Computed values

1. ordered ZnSe₀.₅Te₀.₅ in R3m: PBE mean atomic volume 26.4 Å3/atom
2. TiMoN in P3m1: PBEsol density 7.312 g/cm3, average nearest-neighbor distance 2.065 Å, cell parameter a 2.992 Å, unit cell dimension c 4.622 Å, average of the 3 shortest interatomic distances from the Mo site 2.096 Å
3. ScYGaN₃ in P3m1: PET-OMAD-S (machine-learned potential) elastic stiffness coefficient c44 71.75 GPa, polycrystalline Poisson's ratio ν (Hill average) 0.328, aggregate compressional wave velocity VP 6.946 km s⁻¹, polycrystalline shear wave velocity 3.512 km s⁻¹, θD from the mean sound velocity 518.2 K
4. SrWS₄ in I4₁/a: PBE heat of formation -0.98 eV/atom
5. 1T-LiTiSe₂: PBE density of electronic states g(E) within roughly 0.2 eV on either side of the Fermi level 0.568 states/eV per atom, average band velocity magnitude at EF 3.453 10⁵ m/s
6. RuIrPtCu in P3m1: PET-MAD-S 1.6 (machine-learned potential) elastic stiffness coefficient c44 70.16 GPa, polycrystalline Poisson's ratio ν (Hill average) 0.305, aggregate compressional wave velocity VP 4.780 km s⁻¹, polycrystalline shear wave velocity 2.530 km s⁻¹, θD from the mean sound velocity 350.6 K
7. hexagonal ReB₂: PBEsol product of resistivity and electron mean free path along the c direction 6.245 10⁻¹⁶ Ω m²
8. body-centered cubic Na, relaxed from bcc: EAM (force field) mean atomic volume 39.5 Å3/atom [experimental value: volume = 37.98 Å³/atom (78 K, diffraction)]
9. hcp Y in P63/mmc, +0.75% biaxial strain in the (11-20) plane: PBEsol density of electronic states g(E) within roughly 0.2 eV on either side of the Fermi level 1.976 states/eV per atom, average band velocity magnitude at EF 2.548 10⁵ m/s, orientationally averaged unscreened plasma frequency 4.046 eV, (ρλ)_avg over directions 10.10 10⁻¹⁶ Ω m², elastic strain energy 0.944 meV/atom, average in-plane normal stress (+ tensile, − compressive) 0.662 GPa
10. SrMg₂Sb₂ in P3̄m1, (0001) biaxial strain, ε = +1%: HSE06@PBE computed min. direct gap 1.943 eV
11. K₃Ba in Fm3̄m: PBEsol (remark: doubtful) mean atomic volume 67.9 Å3/atom
12. ordered K₀.₂₅Na₀.₇₅Cl in Pm3̄m: WC ΔH_mix relative to NaCl (Fm3̄m) and KCl (Fm3̄m) 36.04 meV/atom
13. LaOCl in P4/nmm: PET-MAD-S 1.6 (machine-learned potential) mean atomic volume 19.5 Å3/atom [experimental value: volume = 19.46 Å³/atom (diffraction)]
14. Cu₃AlIn₂O₆ in C2/m: revPBE+D3 (remark: doubtful: it includes the strain energy of another functional's geometry) heat of formation -1.35 eV/atom
15. NiAs-type SnCu in P6₃/mmc, (0001) biaxial strain, ε = -2.4%: r²SCAN ρλ figure of merit for basal-plane transport 8.435 10⁻¹⁶ Ω m², product of resistivity and electron mean free path along the c direction 10.59 10⁻¹⁶ Ω m², elastic strain energy 13.12 meV/atom, average in-plane normal stress (+ tensile, − compressive) -4.591 GPa
16. wurtzite ZnO in P63mc, at 8 GPa: GLLB-SC direction-averaged hole mass mh (harmonic mean) 0.685 mₑ [experimental value: ZnO (wurtzite, P63mc) at ambient pressure: hole mass = 0.59 m_e]